## orthorhombic In2Ni2Ga2O9 (Pbam)
PBE+U results
volume: 13.9 Å³ per atom

## monoclinic Zn4Te3S (Cm)
r2SCAN+rVV10 results
mean electron mass: 0.17 electron masses

## PbSe, atomically thin sheet, biaxially strained in plane by +2.4%
DFT (PBEsol) results
ionization potential: 4.69 eV

## Y2O3 (R-3c)
HSE06 hybrid DFT results
calculated smallest direct gap: 6.222 eV
measured: Y2O3 (cubic, Ia-3): band gap = 5.6 eV

## monoclinic In3Ga2Al3P8 (Cm)
r2SCAN meta-GGA results
lattice constant a: 26.06 Å
lattice constant b: 3.974 Å
lattice constant c: 6.899 Å
density: 3.792 g/cm³
mean distance to the nearest neighbour: 2.393 Å
β of the conventional cell: 95.03 °

## orthorhombic PdPtSn8 (C222), -1.5% uniaxial strain parallel to [100]
r2SCAN meta-GGA results
volume: 24.0 Å³ per atom

## monoclinic HfRu2NiSi4 (Pm)
rSCAN results
density of states within about 0.2 eV of the Fermi level: 0.301 states/eV per atom

## natroxalate (NaCO2), under uniaxial strain of +1% in the [010] direction, other dimensions fixed
WC results
mean electron mass: 2.90 electron masses

## tetragonal SiS2 (I-42d), +1.6% biaxial strain in the (001) plane, other dimensions held
r2SCAN meta-GGA results
calculated smallest direct gap: 3.743 eV

## GeSiO4 (Cmmm), -2% biaxial strain in the (001) plane
DFT (PBEsol) results
calculated smallest direct gap: 3.182 eV

## YFeNi4Se8 (F-43m), at 6 GPa
DFT (PBE) results
calculated band gap: 0.00 eV

## trigonal Ge5Si3 (P3m1), biaxial ε∥ = +2%, (0001) plane
GFN1-xTB (tight binding) results
volume: 24.1 Å³ per atom

## trigonal Hg2SeTe (P3m1)
r2SCAN meta-GGA results
energy of formation: -0.20 eV per atom

## orthorhombic InSe (Pnnm)
DFT (PBE) results
remark: doubtful: it relaxed to a cell whose proportions differ from the given one's by over 8%
calculated band gap: 1.17 eV
measured: InSe (γ, R3m): band gap = 1.25 eV (single crystal, 298 K, PL peak energy, exfoliated multilayer flake about 20 nm thick, photoluminescence)

## trigonal LaLuO3 (P3m1)
MACE-MPA-0 (machine-learned potential) results
volume: 14.7 Å³ per atom

## tetragonal BaPbSn2O6 (P4/mmm)
r2SCAN meta-GGA results
remark: doubtful: it includes the strain energy of another functional's geometry
energy of formation: -2.07 eV per atom

## tetragonal InGaB2N4 (P-42m)
SevenNet-l3i5+D3(BJ) (machine-learned potential) results
elastic constant C44: 112.2 GPa

## trigonal Ti3Ta3Ru4Cu2 (P-3m1), +2.4% biaxial (0001) strain at constant perpendicular cell length
DFT (PBE) results
remark: doubtful: the average over energy may be far from the value at the Fermi level itself, and can even change the other way
density of states within about 0.4 eV of the Fermi level: 0.677 states/eV per atom

## PbO, atomically thin sheet, -1.2% in-plane uniaxial strain perpendicular to the shortest lattice vector
HSE03 results
ionization potential: 5.33 eV

## orthorhombic Ag3Cu3Sn2 (Pmm2), biaxial ε∥ = -1.5%, (001) plane
MACE-MPA-0 (machine-learned potential) results
energy relative to the unstrained cell: 2.013 meV/atom
mean in-plane stress, positive in tension: -1.235 GPa

## monoclinic Hf2P3I3 (Pm), biaxial ε∥ = +1.6%, (001) plane
DFT-LDA results
density of states within about 0.2 eV of the Fermi level: 0.177 states/eV per atom

## monoclinic ZrTi5N6 (C2/m), +1.2% uniaxial strain parallel to [100]
GFN1-xTB (tight binding) results
energy relative to the unstrained cell: 1.371 meV/atom
uniaxial stress, positive in tension: 3.499 GPa

## trigonal HgS (P3221)
optB88-vdW results
volume: 23.3 Å³ per atom
measured: volume = 23.55 Å³/atom (diffraction)

## GaSbSeTe2, atomically thin sheet
r2SCAN meta-GGA results
remark: doubtful
work function: 5.45 eV